| Crystal | Symmetry | System | Functional | Remark | Result | lab value |
|---|---|---|---|---|---|---|
| tetragonal AuCu3Li2 | P4/mmm, no. 123 | at the lattice parameters of Pd2AuCu3 | optPBE-vdW | - | theoretical bandgap energy 0.00 eV | - |
| orthorhombic Al3GaN3P | Amm2, no. 38 | under 10 GPa | DFT (LDA) | - | theoretical bandgap energy 0.00 eV | - |
| rhombohedral H6OsTh | R-3m, no. 166 | under 6 GPa | PBEsol0 | without LO-TO splitting | highest phonon wavenumber at q = 0 (without LO–TO splitting) 2169 cm^-1 | - |
| rhombohedral AlPSi | R3m, no. 160 | - | TM | doubtful: it includes the strain energy of another functional's geometry | formation energy from the elements -0.30 eV atom⁻¹ | - |
| rhombohedral F3K | R-3m, no. 166 | - | DFT-r2SCAN | doubtful | electron effective mass 2.86 m_e | - |
| tetragonal ordered Ta2.5Nb0.5Si | P-4m2, no. 115 | - | DFT-r2SCAN | - | mass per unit volume 13.20 g/cm^3; ⟨d_NN⟩ 2.610 Å; unit-cell edge length a 5.120 Å; length of lattice vector c 5.057 Å; average distance from Nb to its 14 nearest neighbors 2.968 Å; average distance from Ta to its 14 nearest neighbors 2.962 Å | - |
| trigonal CGe3Pb3Sn | P3m1, no. 156 | - | DFT-PBEsol | - | average volume per atom 27.2 Å^3/atom | - |
| Sc3BiSeTe5 | Cm | +2% biaxial strain in the (100) plane, other dimensions held | optB88-vdW | - | theoretical minimum vertical band gap 0.747 eV | - |
| trigonal Hf2Pt9Ti | P-3m1, no. 164 | biaxial ε_∥ = -2.25%, (0001) plane | HISS | - | average volume per atom 15.1 Å^3/atom | - |
| 2H-molybdenum ditelluride | P63/mmc, no. 194 | biaxial ε_∥ = +2%, (0001) plane | DD-PBE0 | - | theoretical minimum vertical band gap 1.085 eV | unstrained MoTe2 (P63/mmc): smallest direct gap 1.06 eV (spectroscopic ellipsometry) |
| monoclinic Se2Sn7Te5 | C2/m, no. 12 | applied [100]–[010] shear of +3% | PET-OMAD-S (machine-learned potential) | without LO-TO splitting | highest phonon wavenumber at q = 0 (without LO–TO splitting) 129 cm^-1 | - |
| ZnIn4P4Se | R3m | - | DFT-HSE06 | - | electron effective mass 0.09 m_e | - |
| trigonal BaCu2SrZn2 | P-3m1, no. 164 | - | DFT-HSE06 | - | G_VRH 4.87 GPa; Young's modulus (Voigt–Reuss–Hill average) 13.93 GPa; C11 44.78 GPa; C12 40.82 GPa; C13 23.78 GPa; C33 39.83 GPa | - |
| monoclinic AlO4W | C2/m, no. 12 | biaxial ε_∥ = -2%, (001) plane | PET-OMAD-S+D3(BJ) (machine-learned potential) | without LO-TO splitting | highest phonon wavenumber at q = 0 (without LO–TO splitting) 896 cm^-1 | - |
| monoclinic ordered CdBr1.5Cl1.5 | C2, no. 5 | under 0.5 GPa | optB88-vdW | - | theoretical bandgap energy 1.97 eV | - |
| CsK2InCl6 | R3 | - | PET-OMat-S (machine-learned potential) | without LO-TO splitting | highest phonon wavenumber at q = 0 (without LO–TO splitting) 246 cm^-1 | - |
| rhombohedral Al5As3In2Sb4 | R3m, no. 160 | - | DFT-PBEsol | - | formation energy from the elements -0.18 eV atom⁻¹ | - |
| tetragonal GaInLi2Se4 | I-4, no. 82 | - | DFT-PBEsol | - | theoretical bandgap energy 1.84 eV | - |
| triclinic AuCdNaS2Se2Si | P1, no. 1 | - | PET-MAD-S 1.6 (machine-learned potential) | without LO-TO splitting | highest phonon wavenumber at q = 0 (without LO–TO splitting) 536 cm^-1 | - |
| Mg2MoO5 | Cmcm | - | DFT-PBEsol | - | directional harmonic mean hole mass ⟨1/m_h*⟩⁻¹ 1.739 m_e | - |
| double perovskite Ba2YSbO6 | Fm-3m | - | GW (G0W0 from r2SCAN) | - | theoretical bandgap energy 6.19 eV | - |
| AuAgIn3Sn | Pmm2 | at 1.5 GPa | DFT-r2SCAN | - | longest center-to-vertex distance in the Ag coordination polyhedron 2.857 Å; relative change in volume ΔV/V_0 -2.200 % | - |
| La2Pt4Zn3Ag | C222 | - | r2SCAN+D3(BJ) | - | average volume per atom 19.4 Å^3/atom | - |
| tetragonal lead tetrachloride | I-42m, no. 121 | - | HSE06+D3 | - | theoretical minimum vertical band gap 3.501 eV | - |